First-principles data

## Ga7P4As2Sb in Cm
SevenNet-l3i5 (machine-learned potential) results
volume: 22.7 Å³ per atom

## Ni2In-type NiMnGe, +1.5% strain applied along the [1-100] axis
DFT (PBE) results
volume: 12.8 Å³ per atom

## Ge2Sb2Se2Te3 in Cm
PET-OMat-S (machine-learned potential) results
volume: 30.8 Å³ per atom

## rock-salt HfN in Fm-3m, at 4.5 GPa
DFT (PBE) results
volume: 11.5 Å³ per atom
measured: HfN (Fm-3m) at ambient pressure: volume = 11.53 Å³/atom (diffraction)